compound & space group & case & method & remark & result & observed \\
\hline
Ba3PtAu2Sb3 & R32 & on the lattice of Ba3PtAu2As3 & HSE06 & - & theoretical band gap 0.00 eV & - \\
Al$_{2}$Ga$_{2}$As$_{3}$Sb & Amm2 & - & MVS & - & theoretical band gap 1.31 eV & - \\
NbGaO$_{4}$ & I$\bar{4}$ & under uniaxial strain of +1% in the [110] direction & PET-OMAD-S (machine-learned potential) & - & volume 25.0 Å³ per atom & unstrained NbGaO4 (C2): volume = 12.59 Å³/atom (diffraction) \\
YAgCs$_{2}$Cl$_{6}$ & Fm$\bar{3}$m & - & GLLB-SC & - & theoretical smallest direct gap 6.954 eV & - \\
ScMg$_{4}$Sr & F$\bar{4}$3m & under uniaxial strain of +2.4% in the [110] direction & r2SCAN & - & volume 27.3 Å³ per atom & - \\
BaZn$_{2}$GeAl & I4mm & same cell size and shape as BaZn$_{2}$GeSi & vdW-DF3-opt2 & - & density of states within about 0.2 eV of the Fermi level 0.365 states/eV per atom & - \\
CoMnP$_{4}$ & P2/m & - & r2SCAN & without LO-TO splitting & top optical phonon 478 cm⁻¹ & - \\
LiCuLa$_{2}$Si$_{2}$ & Amm2 & - & r2SCAN & - & lattice constant a 8.075 Å; lattice constant b 4.373 Å; lattice constant c 7.573 Å; density 5.023 g/cm³; mean distance to the nearest neighbour 2.755 Å; mean distance from Li to its 3 nearest neighbours 2.525 Å & - \\
Cd$_{3}$Hg$_{2}$ & C2/m & - & r2SCAN & doubtful: it relaxed to a cell whose proportions differ from the given one's by over 8% & lowest optical phonon at the zone centre (negative if imaginary) 42.32 cm⁻¹ & - \\
Ga4AlP2As3 & R3m & +1.5% biaxial strain in the (0001) plane & r2SCAN & - & lowest optical phonon at the zone centre (negative if imaginary) 48.97 cm⁻¹ & - \\
Ga$_{4}$CdAs$_{4}$Te & R3m & - & PBEsol & - & lowest optical phonon at the zone centre (negative if imaginary) 25.00 cm⁻¹ & - \\
Mo$_{3}$As & Pm$\bar{3}$n & - & r2SCAN & - & lowest optical phonon at the zone centre (negative if imaginary) 94.09 cm⁻¹; electron-phonon coupling constant λ 0.776; electrons' mean free path at 300 K 3.849 nm & - \\
TaSi$_{2}$C$_{3}$ & P6$_{3}$mc & - & r2SCAN & - & density of states within about 0.4 eV of the Fermi level 0.263 states/eV per atom & - \\
CaMgBiCl & R-3m & - & HSE06+D3 & - & theoretical smallest direct gap 2.044 eV & - \\
CsAlH2 & Cmcm & - & TASK & - & hole mass (harmonic mean over directions) 0.336 m_e & - \\
VS & Pnma & +0.5% biaxial strain in the (001) plane & r2SCAN & - & density of states within about 0.2 eV of the Fermi level 0.888 states/eV per atom; energy relative to the unstrained cell 0.625 meV/atom; mean in-plane stress, positive in tension 1.241 GPa & - \\